- zirconium tungsten titanium silicide ZrWTi2Si4 [Pmm2, No. 25]: GGA-PBE average volume per atom 15.9 Å3/atom
- calcium silver gallium antimonide CaAgGaSb2 [P3m1, No. 156], biaxially strained by +0.5% in the (10-10) plane: SevenNet-0 (machine-learned potential) average volume per atom 27.9 Å3/atom
- Ru2BiAsO6 [R3, No. 146], under 3 GPa: PBEsol0 theoretical Eg 0.00 eV
- SrB6 [Pm-3m]: GGA-PBEsol average volume per atom 10.4 Å3/atom
- InGa2Sb3 [I-4m2], +2.4% biaxial strain in the (100) plane: r²SCAN (remark: without LO-TO splitting) highest-frequency Γ mode without LO–TO splitting 207 cm^-1
- vanadium(III) oxyfluoride (VOF) [P21/c, No. 14]: revTPSS largest atomic spin magnetic moment 1.863 μ_B
- strontium titanium tin oxide Sr2TiSnO6 [I4/m, No. 87]: GGA-PBEsol average volume per atom 12.5 Å3/atom
- titanium cobalt platinum silicide TiCoPt3Si10 [R3m, No. 160]: r²SCAN (remark: doubtful: it includes the strain energy of another functional's geometry) formation energy from the elements -0.36 eV per atom
- Pt8GeSi3 [P2/m, No. 10]: GGA-PBEsol formation energy from the elements -0.66 eV per atom
- gallium(III) phosphide (GaP) [R-3m, No. 166], (11-20) plane strained biaxially by +1%, remaining dimensions unchanged: MACE-MPA-0+D3(BJ) (machine-learned potential) E(ε) − E(0) 2.727 meV atom⁻¹, average in-plane stress (tensile positive) 2.137 GPa
- titanium(IV) telluride (TiTe2), two-dimensional crystal: r²SCAN average DOS within approximately ±0.2 eV of the Fermi level 0.373 states/eV per atom
- Ta3WMo3 [R3m], -2.25% biaxial strain in the (0001) plane, other dimensions held: PET-OMat-S (machine-learned potential) E(ε) − E(0) 29.19 meV atom⁻¹, average in-plane stress (tensile positive) -13.13 GPa
- rock-salt BaSe [Fm-3m], -0.75% biaxial strain in the (001) plane: PET-OMAD-S (machine-learned potential) average volume per atom 34.9 Å3/atom; vs experiment: unstrained BaSe (Fm-3m): volume 35.94 Å³/atom (diffraction)
- sodium tantalum niobium oxide Na2TaNbO6 [P4/m, No. 83]: SevenNet-l3i5 (machine-learned potential) G_VRH 97.41 GPa, Hill Young's modulus EH 233.5 GPa, elastic stiffness coefficient c11 203.2 GPa, elastic stiffness coefficient c12 69.47 GPa, elastic stiffness coefficient c13 57.70 GPa, elastic stiffness coefficient c33 440.0 GPa
- Cd2PbSSe2 [I-4m2]: GGA-PBEsol (remark: doubtful) directionally averaged hole effective mass (harmonic mean) 1.063 m_e
- CuPt-ordered GaInAs2 [R3m, No. 160], biaxially strained by -1.5% in the (0001) plane: GGA-PBEsol average volume per atom 25.0 Å3/atom
- antifluorite disodium sulfide [Fm-3m, No. 225], biaxially strained by +0.8% in the (001) plane: LDA (remark: without LO-TO splitting) highest-frequency Γ mode without LO–TO splitting 216 cm^-1
- LiCo4PBi2 [P4/mmm, No. 123]: GGA-PBEsol formation energy from the elements -0.10 eV per atom
- niobia (Nb2O5) [Pmmn, No. 59], under uniaxial strain of +1% in the [001] direction: CHGNet 0.3.0 (machine-learned potential) lowest optical phonon frequency at Γ (imaginary shown as negative) 18.63 cm^-1
- ZnCuPCl, two-dimensional crystal: GGA-PBE formation energy from the elements -0.16 eV per atom
- Pb2SSe [Amm2, No. 38]: r2SCAN+rVV10 directionally averaged hole effective mass (harmonic mean) 0.220 m_e
- cobalt vanadium selenide CoV2Se4 [C2/m, No. 12], under uniaxial strain of -1% in the [100] direction: PET-OMAD-S (machine-learned potential) E(ε) − E(0) 0.813 meV atom⁻¹, uniaxial stress (tension positive) -1.652 GPa
- MnNbAs2 [P-3m1]: GGA-PBEsol average DOS within approximately ±0.2 eV of the Fermi level 0.601 states/eV per atom, avg. Fermi velocity vF 3.017 10⁵ m/s, degree of spin polarisation around EF -19.81 %, largest atomic spin magnetic moment 2.195 μ_B
- molybdenum niobium vanadium sulfide Mo3Nb2VS12, two-dimensional crystal, biaxially strained in plane by +1.5%: GFN1-xTB (tight binding) theoretical Eg 0.00 eV
- hafnium zirconium oxide HfZr3O8 [I-42m, No. 121], biaxially strained by -2.4% in the (001) plane: PBE0 theoretical Eg 6.78 eV
- In4Se3S [P3m1]: LDA K0 30 GPa
- strontium hafnium titanium oxide Sr2HfTiO6 [I4/m, No. 87]: LDA (remark: doubtful: it includes the strain energy of another functional's geometry) formation energy from the elements -3.79 eV per atom
- WV2MoO10 [P-4], -1% uniaxial strain along [100]: r²SCAN unit-cell parameter c 4.307 angstrom, density 4.844 g/cm3, mean NN distance 1.729 angstrom, shortest O–X distance (X in the first shell) 1.612 angstrom, d_max from O to its first coordination shell 1.962 angstrom, average transverse strain 0.277 %
- AlInPAs [Pmm2, No. 25], strained +5.4% in shear between [100] and [010]: GGA-PBEsol directionally averaged hole effective mass (harmonic mean) 0.170 m_e, E(ε) − E(0) 5.440 meV atom⁻¹, shear stress 1.343 GPa
- SrBi2SnO6 [R32]: PW91 directionally averaged hole effective mass (harmonic mean) 0.326 m_e
- HfZrGe2O8 [Pm]: MACE-MPA-0 (machine-learned potential) lowest optical phonon frequency at Γ (imaginary shown as negative) 74.12 cm^-1
- lanthanum(III) oxide (La2O3) [P-3m1, No. 164], biaxially strained by +2.4% in the (10-10) plane: PET-MAD-S 1.6 (machine-learned potential) average volume per atom 16.7 Å3/atom; vs experiment: unstrained La2O3 (Ia-3): volume 18.62 Å³/atom (diffraction)